First-principles data

crystal; symmetry; case; method; result; experimental value
LaFeIrSi2; I-4m2; -; DFT (PBEsol); bulk modulus 145 GPa; -
ordered Sr0.75Ca0.25NiC; I-42m; -; PET-OMat-S (machine-learned potential); volume 17.6 Å³ per atom; -
ordered Ga0.8Al0.2Sb; I-4; -; r2SCAN meta-GGA; volume 29.0 Å³ per atom; -
HfPtPdCu; I-4m2; (001) biaxial strain, ε = +2.4%; MACE-MPA-0 (machine-learned potential); "energy relative to the unstrained cell 10.40 meV/atom; mean in-plane stress, positive in tension 4.091 GPa"; -
CoPdCu2N; P4/mmm; -; r2SCAN meta-GGA; volume 11.3 Å³ per atom; -
hcp Ru; P63/mmc; -; revTPSS; density of states within about 0.4 eV of the Fermi level 0.827 states/eV per atom; -
ordered Mg0.5Zn0.5S0.5Se0.5; P-4m2; (001) biaxial strain, ε = +3%; r²SCAN+D4; "energy relative to the unstrained cell 7.881 meV/atom; mean in-plane stress, positive in tension 1.810 GPa"; -
Ti2V2C3N; Cmmm; -; HSE06 hybrid DFT; formation energy -0.95 eV per atom; -
MgCu2GeTe4; I-42m; (001) biaxial strain, ε = +4.5%; r2SCAN meta-GGA; "lattice constant a 6.445 Å; lattice constant c 11.29 Å; density 5.199 g/cm³; mean distance to the nearest neighbour 2.648 Å; shortest distance from Te to its first shell of neighbours 2.611 Å; longest distance from Te to its first shell of neighbours 2.867 Å"; -
ordered In0.25Ga0.75Te0.75S0.25; P3m1; (0001) biaxial strain, ε = -2%; r²SCAN+D3(BJ); "lattice constant a 3.946 Å; lattice constant c 16.98 Å; density 5.358 g/cm³; mean distance to the nearest neighbour 2.552 Å; shortest distance from S to its first shell of neighbours 2.541 Å; longest distance from S to its first shell of neighbours 2.541 Å"; -
Ni4SnSiO8; F-43m; -; AM05+SOC; net magnetic moment 0.57 μB per atom; -
CaRhNiGa2; I-4m2; -; SevenNet-l3i5 (machine-learned potential); lowest optical phonon at the zone centre (negative if imaginary) 84.82 cm⁻¹; -
Ga2BNP2; Cm; -; DFT (PBEsol); "transverse speed of sound in a polycrystal 4.394 km/s; elastic Debye temperature 600.7 K"; -
cubic perovskite BaNbO3; -; -; DFT-LDA; volume 13.5 Å³ per atom; volume 13.18 Å³/atom (diffraction)
Mg2ZnS2Te; Cmc21; -; DFT-LDA; formation energy -1.05 eV per atom; -
La2HfO5; Cmcm; -; DFT (PBEsol); formation energy -3.47 eV per atom; -